Within PBEsol, a neutral silicon antisite on the tin site in Sn2SiGeO8 [#71] (24-atom simulation cell) is found to have a mean outward relaxation of the nearest neighbours around the defect of -0.158 Å and a largest displacement of a host atom of 0.206 Å.
ordered GaTe0.5Se0.5 [#186] was studied in PET-OMat-S+D3(BJ) (machine-learned potential), where its lowest zone-centre optic mode frequency (negative when imaginary) equals 17.35 cm^-1.
A sheet of Mo4Se7S was studied in PBEsol (remark: doubtful), where its ionization potential equals 5.35 eV.
Within PBEsol, Se substituting for S (next to 1 Mo and 2 W) in a sheet of WMoS4 (1 in 24) is found to have a lattice parameter along the a axis of 3.149 Å, a cell parameter along the b axis of 5.454 Å, a z_max − z_min of the atomic positions of 3.311 Å, an average of the 3 shortest interatomic distances from the doping site of 2.522 Å and a change in the in-plane area per atom of 0.306 %.
A neutral Ni-on-Co antisite in CoNiSi4 [R-3m] (24-atom cell, from the pure elements) was studied in LDA (remark: doubtful: it includes the strain energy of another functional's geometry), where its formation energy equals 0.51 eV.
A two-dimensional crystal of WMo2S6 [#8] (1L) was studied in HSE06@PBE, where its computed bandgap equals 2.41 eV.
Within r²SCAN, the (10-10) surface of Ta2NbC3 [P-3m1] (10.9 Å film) is found to have an electron work function of 4.24 eV.
Within PBEsol, a neutral aluminum antisite on the indium site (site 2 of 2) in InAlBN3 [#8] (36-atom simulation cell) is found to have a mean outward relaxation of the nearest neighbours around the defect of -0.190 Å and a largest displacement of a host atom of 0.242 Å.
Pb substituting for Al in Li3Al2 [R-3m] (1 in 14) was studied in SCAN, where its electronic density of states near the Fermi level (within about 0.4 eV) equals 0.169 states/eV per atom.
Within PBE+D3, HgCd2S2Se (11-20) [#156] (4.2 Å slab) is found to have an EA of 3.92 eV.
Within PBE, a neutral vacant germanium site (4-fold site) in Ge4SnSiN8 [#160] (28-atom simulation cell) is found to have a total magnetic moment per cell of 4 μB and a largest atomic spin magnetic moment of 0.603 μB.
Within PBEsol, SnPbGeSiO8 [P2] is found to have a ΔHf of -1.69 eV per atom.
The (100) surface of PNbS4 [I-4] (14.1 Å film) was studied in r²SCAN (remark: doubtful: the cells may differ in a second way, such as a distortion that only some of them made, so their differences needn't come from the stated change), where its surface energy equals -0.06 J m-2.
ordered Mg0.25Zn0.75Cl2 [#1] was studied in SevenNet-l3i5 (machine-learned potential), where its vt (polycrystal) equals 1.300 km s⁻¹ and its elastic-constant Debye temperature TD equals 136.2 K.
Nb2WV3C3 [#146] was studied in vdW-DF-cx, where its atomic volume equals 12.1 Å^3/atom.
Within LDA, ordered Zr0.5Ti0.5Si (100) [#31] (7.5 Å slab) (remark: doubtful: it includes the strain energy of another functional's geometry) is found to have a surface energy of 2.16 J m-2.
orthorhombic MnP [#62] was studied in PBE, where its magnetic moment per atom equals 0.70 Bohr magnetons per atom. In experiments on it, the net moment is 0.645 μB/atom (roughly, in the ferromagnetic phase, which becomes helical below 50 K).
Within rev-vdW-DF2, TaWS3Se [#12] (remark: doubtful: it includes the strain energy of another functional's geometry) is found to have a ΔHf of -1.01 eV per atom.
TaVH (010) [#8] (6.4 Å slab) was studied in PBE (remark: doubtful: it includes the strain energy of another functional's geometry), where its surface energy equals 2.72 J m-2.
A lead substitutional on thallium in NaTlIn2C2 [#187] (substituted fraction x = 1/4) was studied in WC, where its electronic density of states near the Fermi level (within about 0.4 eV) equals 0.266 states/eV per atom.
Hf2TiVO8 [Cm] was studied in r²SCAN, where its ΔHf equals -3.40 eV per atom.
Within PBE, a zirconium substitutional on hafnium (site 4 of 5) in Hf5NbCN5 [#156] (substituted fraction x = 1/15) is found to have a ΔE_sub of 0.01 eV.
The (100) surface of Ti2IrNiGe2 [Pmn21] (7.7 Å film) was studied in PBE, where its electronic density of states near the Fermi level (within about 0.2 eV) equals 0.858 states/eV per atom.
Within r²SCAN, GeC3 [P-4m2] (remark: doubtful: the cell and its end members may not have kept one structure) is found to have a mixing energy relative to C and Ge in the Fd-3m structure of 825.9 meV/atom.
ordered Zr0.5Ti0.5N (10-10) [#166] (3.6 Å slab) was studied in PET-OMat-S (machine-learned potential), where its surface energy equals 2.27 J m-2.
rutile VO2 (100) [#136] (6.8 Å slab) was studied in PW91, where its electron work function equals 5.70 eV. In the lab, VO2 (P21/c) shows a work function of 4.81 eV.
NaLiO8Cl2 (010) [#38] (3.4 Å slab) was studied in PBE, where its EA equals 2.17 eV.
Within rev-vdW-DF2, a two-dimensional crystal of ordered SnS0.5Se0.5 [#11] (thickness of 2 layers) is found to have an EA of 3.80 eV.
A (111) film of AuIn2 (about 11 Å thick, with Si for the outermost In) was studied in PBEsol, where its mean NN distance equals 2.788 Å, its z_max − z_min of the atomic positions equals 8.830 Å and its distance from a substituted site to the nearest host atom in the film equals 2.733 Å.
Within PBEsol, Ga2AlP2As [#8] (remark: doubtful) is found to have an electron effective mass of 0.36 m0.
Within LDA, the (10-10) surface of hcp Y [P63/mmc] (15.6 Å film) (remark: doubtful: it includes the strain energy of another functional's geometry) is found to have a surface energy of 1.11 J m-2.
Within SCAN, a two-dimensional crystal of SnBiSbTe4 [#160] (1L) is found to have an ionization potential of 5.09 eV.